First-principles data

## HgO in P3221, No. 154
r2SCAN meta-GGA results
lowest optical phonon at the zone centre (negative if imaginary): 37.55 cm⁻¹
mean electronic relative permittivity: 5.361
mean lattice thermal conductivity at 300 K: 1.478 W/(m K)
lattice thermal conductivity across the c axis at 300 K: 1.046 W/(m K)
lattice thermal conductivity along the c axis at 300 K: 2.341 W/(m K)
mean lattice thermal conductivity at 300 K with a single isotope of each element: 1.483 W/(m K)

## Zr4BN3 in Pm-3m, No. 221
OFR2 results
formation energy: -1.70 eV per atom

## CsO in Cmce, No. 64, uniaxial [010] strain of +0.75%
DD-r²SCANH+SOC results
theoretical smallest direct gap: 4.814 eV

## Cd2SeTe in P-4m2, No. 115
PBE0 results
theoretical band gap: 1.75 eV

## TiPdAu in I4mm, -1.5% biaxial strain in the (110) plane
HSE06 hybrid DFT results
remark: without LO-TO splitting
highest zone-center phonon: 230 cm⁻¹

## Hf3Zr2S6Se4 in P3m1, No. 156, under 1 GPa pressure
HSE06+D3(BJ) results
remark: without LO-TO splitting
highest zone-center phonon: 367 cm⁻¹

## ThCdNAs in R-3m
DFT (PBEsol) results
formation energy: -1.07 eV per atom

## Pb2AlTaO6 in Fm-3m, at 6 GPa
DFT (PBEsol) results
theoretical band gap: 2.60 eV

## Cu2Si in Fm-3m, No. 225
SCAN results
theoretical band gap: 0.00 eV

## HfPt2Au in I4/mmm, +1% biaxial strain in the (001) plane, other dimensions held
HSE06 hybrid DFT results
remark: without LO-TO splitting
highest zone-center phonon: 143 cm⁻¹

## V2C in R-3m, No. 166
DFT (PBEsol) results
volume: 10.8 Å³ per atom
experiment: V2C (Pbcn): volume = 10.99 Å³/atom (diffraction)

## Cd2Zn4SOTe4 in C2
SevenNet-l3i5 (machine-learned potential) results
transverse speed of sound in a polycrystal: 1.698 km/s
elastic Debye temperature: 191.3 K

## MgZn4O5 in I-4, No. 82
DFT (PBEsol) results
remark: doubtful
static dielectric constant: 9.1

## K3BP2 in C2/c
DFT (PBEsol) results
formation energy: -0.37 eV per atom

## SrCaZrPbO6 in R3, No. 146
r2SCAN meta-GGA results
volume: 14.0 Å³ per atom

## Ta4AlW5 in P4/mmm, No. 123, biaxially strained by -0.5% in the (001) plane
DFT (PBEsol) results
density of states within about 0.2 eV of the Fermi level: 0.728 states/eV per atom
energy relative to the unstrained cell: 1.076 meV/atom
mean in-plane stress, positive in tension: -1.876 GPa

## GdAuSTe in R-3m, No. 166
HSE06+D3(BJ) results
magnetic moment: 1.75 μB per atom

## LaAlSeS in Pm
DFT (PBEsol) results
elastic Debye temperature: 329.1 K

## BaPbSnO4 in Cmcm, No. 63
SevenNet-0 (machine-learned potential) results
lowest optical phonon at the zone centre (negative if imaginary): -130.8 cm⁻¹

## In2B2PSb3 in R3m, No. 160
r2SCAN meta-GGA results
lowest optical phonon at the zone centre (negative if imaginary): 29.76 cm⁻¹

## Pd3Se2 in R32, No. 155, under 7.5 GPa pressure
HSE06 hybrid DFT results
theoretical band gap: 0.00 eV

## In2Al2SbAs3 in Cm
vdW-DF-cx results
volume: 27.1 Å³ per atom

## CsRbCaCl4 in I4mm, No. 107
PET-MAD-S 1.6 (machine-learned potential) results
volume: 34.6 Å³ per atom

## Ga4P2AsSb in P-42m, No. 111
DFT-LDA results
lowest optical phonon at the zone centre (negative if imaginary): 69.48 cm⁻¹

## MgMn2NAs in Cmcm, No. 63
PBEsol+DMFT results
largest lasting moment of a d shell in the paramagnet: 0.982 μB
largest instantaneous moment of a d shell: 2.232 μB
mass enhancement of the quasiparticles: 2.181

## Li2MgGeTe4 in I-4, No. 82, biaxially strained by -1% in the (001) plane
DFT-LDA results
theoretical band gap: 1.01 eV

## BaTiAs2O8 in P-3
DFT (PBEsol) results
bulk modulus: 42 GPa

## Bi4SeTe5 in C2/m, No. 12
r²SCAN+D3(BJ) results
density: 7.582 g/cm³
mean distance to the nearest neighbour: 3.070 Å
lattice constant a: 20.96 Å
lattice constant b: 4.346 Å
lattice constant c: 7.522 Å
β of the conventional cell: 96.89 °

## PtGa in P63/mmc, No. 194
DFT (PBEsol) results
remark: doubtful
mean Fermi velocity: 10.27 10⁵ m/s

## BaSrPdAg in F-43m
DFT (PBEsol) results
lowest optical phonon at the zone centre (negative if imaginary): 48.13 cm⁻¹
electron-phonon coupling constant λ: 0.397
electrons' mean free path at 300 K: 6.619 nm

## Ti3Ir2NiZn3 in P-62m
r2SCAN meta-GGA results
resistivity from phonons at 300 K (in the basal plane): 134.2 μΩ cm
resistivity from phonons at 300 K (along c): 105.7 μΩ cm
electron-phonon coupling constant λ: 0.782
electrons' mean free path at 300 K: 2.151 nm

## BaMg2Cu2 in I4/mmm, No. 139, uniaxial [001] strain of +0.75%
DFT (PBEsol) results
volume: 22.8 Å³ per atom